Task: estimate the DFT (PBEsol) result for Ca3ZnPS2Cl in Immm.
Answer: volume per atom 22 Å^3/atom

Task: estimate the hybrid DFT (HSE06) result for α-FeBiO₃.
Answer: unit-cell parameter a 5.577 angstrom and lattice parameter c 13.98 angstrom
When FeBiO3 (R3c) is measured, a = 5.58, c = 13.857 Å (powder X-ray diffraction).

Q: What does PET-OMAD-S (machine-learned potential) give for Cu12AlGe3 in Im-3m?
A: The compression modulus is 127 GPa.

Q: What does DFT (PBEsol) give for Ni₆TiGe₆(101̄1) in P6/mmm (t_film = 7.5 Å)?
A: The work function is 4.8 eV.

Q: What does DFT-LDA give for a neutral Si vacancy defect (next to 4 Hf, 1 Nb and 4 Si) in NbTiHfSi₆ in Cm (36-atom cell, chemical potentials of the pure elements) (remark: doubtful: it includes the strain energy of another functional's geometry)?
A: The energy of formation is 2.5 eV.

Task: estimate the DFT (PBEsol) result for a Ni dopant on a Cr site in CrHfN in P4/nmm (1-in-8 replacement) (remark: doubtful).
Answer: density of states within about 0.4 eV of the Fermi energy 0.496 states/eV per atom, spin polarisation near the Fermi level -7.14 %, total magnetization of the cell 1.717 Bohr magnetons and largest on-site spin moment 0.722 Bohr magnetons

Q: What does MACE-MPA-0 (machine-learned potential) give for Sn₃VSe₈ in P3̄m1 (remark: doubtful: it includes the strain energy of another functional's geometry)?
A: The SnSe₂–VSe₂ mixing energy (P3̄m1 endmembers as reference) is 37.94 meV/atom.

Task: estimate the DFT (PBEsol) result for a sheet of ZnPbTe₂ (remark: doubtful).
Answer: E_vac − E_VBM 5.6 eV

Q: What does DFT (r2SCAN) give for the (11-20) surface of AuCu5Sn6 in R-3 (3.6 Å film)?
A: The work function is 4.4 eV.

Task: estimate the r2SCAN+D3(BJ)-ATM result for a B dopant on a Te site (12-fold site) in keithconnite (Pd₂₀Te₇) (1-in-7 replacement).
Answer: ΔE_sub 1.9 eV

Task: estimate the PBEsol+DMFT result for RuIr₃O₈ in R3̄.
Answer: largest long-lived d-shell local moment in the paramagnetic state 0.421 Bohr magnetons, largest unscreened (instantaneous) d-shell local moment 1.523 Bohr magnetons and quasi-particle mass in units of the bare band mass 1.127

Q: What does r2SCAN+SOC give for InAu₃Sc₄(112̄0) in R3̄m (t_film = 7.2 Å) (remark: doubtful: it includes the strain energy of another functional's geometry)?
A: The γ_surf is 1.1 J m-2.